First-principles data

- Ti₂RuAlO₆ in C2/m, pressure: 12 GPa: DFT-PBE net magnetic moment μ 0.17 μB/atom
- 1T-CrS₂, +1.6% (0001) biaxial strain: rev-vdW-DF2 net magnetic moment μ 0.70 μB/atom
- YS₂VO₈ in Aem2: DFT-r2SCAN net magnetic moment μ 0.00 μB/atom
- L10 NiPd, +3.6% shear deformation between [100] and [001]: DFT-PBEsol net magnetic moment μ 0.51 μB/atom
- Tl2OsBr6 in Fm-3m, on the lattice of K2OsBr6: DFT-PBEsol net magnetic moment μ 0.22 μB/atom
- CoAg₂Cu₅ in P3m1, under uniaxial strain of -0.75% in the [1-100] direction: WC net magnetic moment μ 0.20 μB/atom
- Cu2FeGeTe4 in I-42m, at 4 GPa: DFT-PBEsol net magnetic moment μ 0.41 μB/atom
- Fe₃AlB in Pm-3m, using the Fe₃AlC cell parameters: DFT-PBE net magnetic moment μ 0.79 μB/atom
- Fe₂Ni in P-3m1: WC net magnetic moment μ 1.91 μB/atom
- SrAgCrF₆ in P-31c: PBE+U net magnetic moment μ 0.33 μB/atom
- MnPd in R-3m: DFT-PBEsol (remark: not the ground state) net magnetic moment μ 2.08 μB/atom
- RbRe₂O₆ in Fd-3m: DFT-PBEsol net magnetic moment μ 0.23 μB/atom
- antiperovskite Fe₃ZnC: DFT-r2SCAN net magnetic moment μ 1.32 μB/atom
- CoAu₂Ag in C2/m, under uniaxial strain of +1.6% in the [100] direction: revPBE net magnetic moment μ 0.44 μB/atom
- Fe12As3P4 in P-6: DFT-PBE net magnetic moment μ 0.73 μB/atom
- SrCaFeBiO₆ in F-43m: vdW-DF-cx net magnetic moment μ 0.29 μB/atom
- V2SeTe in C2/m: LAK net magnetic moment μ 0.94 μB/atom
- K₂FeV₂O₇ in P-42₁m: PBE+U net magnetic moment μ 0.33 μB/atom
- ZnCdCu₂F₈ in Cccm: PBE+U net magnetic moment μ 0.17 μB/atom
- PbFe₂ZrO₆ in R3: DFT-r2SCAN net magnetic moment μ 0.00 μB/atom
- CrFe2Ni in P4mm: DFT-PBEsol net magnetic moment μ 1.15 μB/atom
- Co in Fm-3m: DFT-PBE net magnetic moment μ 1.67 μB/atom [measured: saturation moment per atom 1.7 μB (fcc, approximate value)]
- MnFePt₃Ni₃ in P-4m2, (001) plane strained biaxially by +3%, remaining dimensions unchanged: DFT-r2SCAN net magnetic moment μ 1.33 μB/atom
- VSn₃S₈ in R-3m: DFT-PBE net magnetic moment μ 0.08 μB/atom
- MoV₃O₈ in C2/m: DFT-r2SCAN net magnetic moment μ 0.42 μB/atom
- VOCl, sheet, -1% biaxial strain in its plane: vdW-DF-C09 net magnetic moment μ 0.67 μB/atom
- RuCoPtNi in Pmmm: DFT-PBE (remark: doubtful) net magnetic moment μ 0.87 μB/atom
- CdMn₄S₅ in R-3m, +1.5% (0001) biaxial strain: PW91 net magnetic moment μ 1.79 μB/atom
- lacunar spinel V₄GaSe₈ in F-43m: DFT-r2SCAN net magnetic moment μ 0.39 μB/atom [measured: V4GaSe8 (rhombohedral lacunar spinel, R3m): saturation moment per atom 0.06462 μB (single crystal, in a saturating field, SQUID magnetometry)]
- tetragonal perovskite SrRuO₃ in I4/mcm, +2% (001) biaxial strain: DFT-PBE net magnetic moment μ 0.37 μB/atom [measured: unstrained SrRuO3 (orthorhombic distorted perovskite (GdFeO3 type), Pnma): saturation moment per atom 0.28 μB (high-field magnetization)]
- BaMnSbBi in I4/mmm: PBE+U net magnetic moment μ 0.00 μB/atom
- MnZnTe₂ in R-3m, under uniaxial strain of +2.4% in the [0001] direction: DFT-PBE net magnetic moment μ 0.93 μB/atom